DFT results

Hf₂Co₂Au (space group No. 127) by PET-OMat-S (machine-learned potential) => bulk elastic modulus 159 GPa
CO₂ (carbon dioxide) (space group No. 60), under 3 GPa by r²SCAN+D3(BJ) (remark: without LO-TO splitting) => top zone-centre optical mode 2418 1/cm; vs experiment: CO2 (alpha-CO2 (cubic), Pa-3): highest zone-centre phonon = 2344 cm⁻¹ (film, 65 K, infrared transmission spectroscopy)
YHf₂Al₄ (space group No. 139), ε_biax = -0.8% in the (001) plane by r2SCAN => computed E_gap 0.00 eV
CsKMoOF5 (space group Imm2), +2% biaxial strain in the (010) plane by SevenNet-l3i5 (machine-learned potential) => atomic volume 22.2 Å3/atom